1. CdI2-type VI2 (space group P-3m1): DD-RSH-CAM total magnetic moment per atom 1.0 μB per atom
2. MgGa2GeN4 (space group I-42m, No. 121): PBEsol+D3(BJ) harmonic average of the effective mass of holes over crystal directions 0.510 mₑ
3. CSi3 (space group Cmcm, No. 63): PET-OMat-S (machine-learned potential) atomic volume 15 Å³ per atom
4. silver tungsten sulfide (space group I-42m, No. 121): HSE calculated VBM–CBM gap 2.1 eV
5. CsSc2F7 (space group Cmmm, No. 65): HSE calculated VBM–CBM gap 7.9 eV
6. Pb3ZnSTe3 (space group Amm2): LDA harmonic average of the effective mass of holes over crystal directions 0.223 mₑ
7. InBiS2 (space group R3m): r²SCAN (remark: without LO-TO splitting) top zone-centre optical mode 245 cm⁻¹
8. Cd4SSeTe2 (space group R3m, No. 160): TASK conduction-band effective mass 0.16 mₑ
9. TiSi3C4 (space group P-4m2), at 16 GPa: r²SCAN (remark: without LO-TO splitting) top zone-centre optical mode 937 cm⁻¹
10. InAl3Sb2P2 (space group P3m1, No. 156), uniaxial [1-100] strain of +0.5%: GGA-PBEsol lowest q = 0 optical phonon frequency ν_opt (minus sign if imaginary) 37.72 cm⁻¹
11. CaScCu2Al2 (space group P-3m1): PBEsol+SOC density of states N(E) averaged over approximately EF ± 0.2 eV 0.491 states/eV per atom
12. Mg3ZnO4 (space group Pmmm, No. 47), under biaxial strain of +2.4% in the (001) plane: PET-OMAD-S (machine-learned potential) atomic volume 10 Å³ per atom
13. magnesium sulfide (space group R3m, No. 160): r²SCAN (remark: without LO-TO splitting) top zone-centre optical mode 378 cm⁻¹; vs lab value: MgS (Fm-3m): highest zone-centre phonon 240 cm⁻¹ (infrared spectroscopy)
14. TiCuZn (space group P63/mmc): GGA-PBEsol ΔHf -0.2 eV per atom
15. chalcopyrite zinc silicon phosphide (space group I-42d, No. 122): r²SCAN average lattice thermal conductivity at 300 K 26.86 W/m·K, lattice contribution to the thermal conductivity normal to the c axis at 300 K 26.07 W/m·K, lattice thermal conductivity κL along c at 300 K 28.44 W/m·K, directionally averaged lattice thermal conductivity at 300 K without isotope scattering 27.90 W/m·K
16. AcCuF6 (space group C2/m, No. 12): LDA (remark: doubtful: it includes the strain energy of another functional's geometry) ΔHf -3.0 eV per atom
17. Hf2V2C3N (space group Pmmm, No. 47): PET-OMAD-S (machine-learned potential) lowest q = 0 optical phonon frequency ν_opt (minus sign if imaginary) 128.2 cm⁻¹
18. V2SiMoC4 (space group P3m1, No. 156), under biaxial strain of -0.5% in the (0001) plane: r²SCAN atomic volume 11 Å³ per atom
19. Ge2Sn4Se5Te (space group P3m1, No. 156), under biaxial strain of -0.5% in the (11-20) plane: r²SCAN lattice strain Δd/d0 of the (11-20) planes 0.272 %
20. NbCr2Si (space group Ama2, No. 40): AM05 (remark: doubtful: it includes the strain energy of another functional's geometry) ΔHf -0.3 eV per atom
21. HfFeIrGa (space group F-43m, No. 216): PBEsol+SOC density of states N(E) averaged over approximately EF ± 0.2 eV 0.169 states/eV per atom
22. SrMg2PtIn (space group I4mm): GGA-PBEsol density of states N(E) averaged over approximately EF ± 0.2 eV 0.532 states/eV per atom, free-carrier plasma energy averaged over all directions 5.575 eV, free-carrier plasma energy in the ab plane 5.389 eV, c-axis Drude plasma frequency 5.930 eV, (ρλ)_avg over directions 12.19 10⁻¹⁶ Ω m², basal-plane ρλ 12.38 10⁻¹⁶ Ω m²
23. Ti3MoRh2 (space group P4/mmm, No. 123), at the lattice parameters of Ti3MoCu2: GGA-PBEsol electrical resistivity at 300 K 22 μΩ-cm
24. In5As4Sb (space group R3m): PET-OMAD-S (machine-learned potential) (remark: without LO-TO splitting) top zone-centre optical mode 216 cm⁻¹
25. ZnInGaTe4 (space group I-4, No. 82): GGA-PBEsol atomic volume 31 Å³ per atom
26. AgZnScSe3 (space group Cm, No. 8): HSE calculated VBM–CBM gap 2.3 eV
27. GaAl3N2Sb2 (space group P3m1, No. 156): PET-OMat-S (machine-learned potential) (remark: without LO-TO splitting) top zone-centre optical mode 657 cm⁻¹
28. Sn2GeSi (space group P-4m2, No. 115), at 2 GPa: HSE calculated VBM–CBM gap 0.7 eV
29. Cd3SeTe2 (space group Immm, No. 71): r²SCAN ΔHf -0.5 eV per atom
30. MoRu2Cu (space group I4/mmm, No. 139): MACE-MPA-0 (machine-learned potential) (remark: without LO-TO splitting) top zone-centre optical mode 209 cm⁻¹
31. Zr2Co2Cu (space group Immm): r²SCAN (remark: without LO-TO splitting) top zone-centre optical mode 263 cm⁻¹
32. Bi2SeO6 (space group Ccce, No. 68): r²SCAN lattice parameter a 5.727 angstrom, b 15.22 angstrom, lattice constant c 5.746 angstrom, ρ 7.862 g cm⁻³, mean distance to the closest neighbouring atom 1.949 angstrom